DFT results

Sr3MoN4 (C2/c) by r²SCAN → E_f -1.12 eV atom⁻¹
GaAl3As4 (P-43m) by HSEsol → E_f -0.56 eV atom⁻¹
NaNb₂Te₄ (P3m1) by r2SCAN+rVV10 → E_f -0.64 eV atom⁻¹
WC-type tantalum nitride by r²SCAN → E_f -1.32 eV atom⁻¹ [expt.: TaN (phase not stated): formation enthalpy -252 kJ/mol, or -1.31 eV/atom (298 K)]
fcc gold by revTPSS → E_f 0.00 eV atom⁻¹
hafnium triselenide (P2₁/m) by HSE06+D3 → E_f -1.21 eV atom⁻¹
PrNdTe (I4/mmm) by rev-vdW-DF2 → E_f -1.01 eV atom⁻¹
Ho₆SbO₁₂ (R3̄) by r²SCAN → E_f -3.42 eV atom⁻¹
rhombohedral perovskite LaCuO₃ by r2SCAN+rVV10 → E_f -2.34 eV atom⁻¹
ScMn₂B₄ (Immm) by r²SCAN → E_f -0.59 eV atom⁻¹
La₃RhSe₂ (I4/mmm) by r²SCAN → E_f -1.73 eV atom⁻¹
orthorhombic barium digermanide by r2SCAN+rVV10 → E_f -0.64 eV atom⁻¹
Ni2In-type dicobalt germanide by r2SCAN+rVV10 → E_f 0.04 eV atom⁻¹
La4CoBi2 (I4/mmm) by r2SCAN+rVV10 → E_f -0.78 eV atom⁻¹
alpha-cobalt sulfate by r²SCAN → E_f -1.41 eV atom⁻¹ [expt.: formation enthalpy -888 kJ/mol (powder, 298.15 K, calorimetry)]
Be2GeSiAs4 (I-4) by r²SCAN → E_f -0.27 eV atom⁻¹
Ba₂PdZn (R3m) by r2SCAN+rVV10 → E_f -0.43 eV atom⁻¹
GaV3O9 (C2/c) by r2SCAN+U → E_f -2.27 eV atom⁻¹
Sc₃Sb₂Se (P3̄m1) by r²SCAN → E_f -1.34 eV atom⁻¹
CaZn₂Se₃ (Cc) by r²SCAN → E_f -1.19 eV atom⁻¹
HfRhZn (Cmcm) by r2SCAN+rVV10 → E_f -0.74 eV atom⁻¹
BiScO₄ (P2/c) by HSE06 → E_f -1.97 eV atom⁻¹
scandium(III) selenide (Pnma) by r2SCAN+rVV10 → E_f -1.88 eV atom⁻¹
YAlSe3 (Pnma) by r²SCAN → E_f -1.50 eV atom⁻¹